Simulation summary

| Crystal | Symmetry | Case | Method | Remark | Electron affinity (EA) [eV] | expt. |
|---|---|---|---|---|---|---|
| CdHgSSe (112̄0) | R3m | 4.2 Å slab | HSE | - | 3.7 | - |
| β-Ga₂O₃ (100) | C2/m | 11.9 Å slab | GGA-PBEsol | - | 4.9 | electron affinity 4 eV (single crystal, (100) face, photoemission spectroscopy) |
| tiemannite (HgSe) | - | (110) surface plane, 6.5 Å slab | PBEsol+D3 | - | 4.5 | - |
| ZrSnSe₄ | - | Se_Sn⁰ in a sheet, 36 atoms/cell | HSE | doubtful: the step to a band edge, which was taken from another method's bands, may not hold here | 5.9 | - |
| SnPtSe4 | - | sheet, under -2% of biaxial strain in its plane | HSE | - | 4.4 | - |
| orthorhombic SrSnO₃ (001) | Pnma | 8.7 Å slab | GGA-PBE | - | 4.7 | - |
| HfSnS₃Se | Cm | atomically thin sheet, 2-layer slab | PBE+D3(BJ) | doubtful | 6.3 | - |
| Li₂HfN₂ (101̄1) | P3̄m1 | 10.0 Å slab | r²SCAN | - | 2.0 | - |
| SnPb₃O₄ | I4mm | atomically thin sheet, 2-layer slab | HSE03 | doubtful | 3.1 | - |
| 1T-PtTe₂ (101̄0) | - | 3.5 Å slab | GGA-PBEsol | - | 4.3 | - |
| NaLaO₂ (112̄0) | R3̄m | 7.3 Å slab | DFT-LDA | - | 1.6 | - |
| HfPtS₄ | - | atomically thin sheet | r²SCAN | - | 5.3 | - |
| Ga₂CS (112̄0) | R3m | 7.0 Å slab | HSE06@PBE | - | 4.0 | - |
| quartz-type GeO₂ (0001) | - | 9.6 Å slab | HSE06@PBE | - | 4.3 | - |
| BaAg₂S₂ (112̄0) | P3̄m1 | 6.5 Å slab | PBE0@PBE | - | 2.1 | - |
| AlB₂P₃ (110) | Cmc2₁ | 5.2 Å slab | r²SCAN+D4 | - | 4.6 | - |
| Y₂ScAlO₆ | - | thin (112̄0)-oriented layer, thickness ~8 Å, Se replacing the outermost O atoms | r²SCAN | - | 4.1 | - |
| W₂MoS₅Se | - | atomically thin sheet | HSE06@PBE | doubtful | 3.8 | - |
| tetragonal SnO | - | atomically thin sheet, 2-layer slab | DFT-LDA | - | 3.5 | SnO (P4/nmm): electron affinity 3.8 eV (printed film about 4 nm thick, UPS) |
| double perovskite MgLa₂TiO₆ (010) | - | 11.3 Å slab | DFT-LDA | - | 3.1 | - |
| GeSiO₄ (010) | P2₁/c | 8.7 Å slab | GGA-PBE | - | 5.6 | - |
| GeSb2Se2Te2 | R3m | sheet, 2 layers | vdW-DF-C09 | doubtful | 4.8 | - |
| KLaHf₂O₆ (100) | Imm2 | 11.7 Å slab | HSEsol | - | 1.7 | - |
| 2H-GeC (101̄0) | - | 11.3 Å thick hydrogen-passivated film | GGA-PBE | - | 1.8 | - |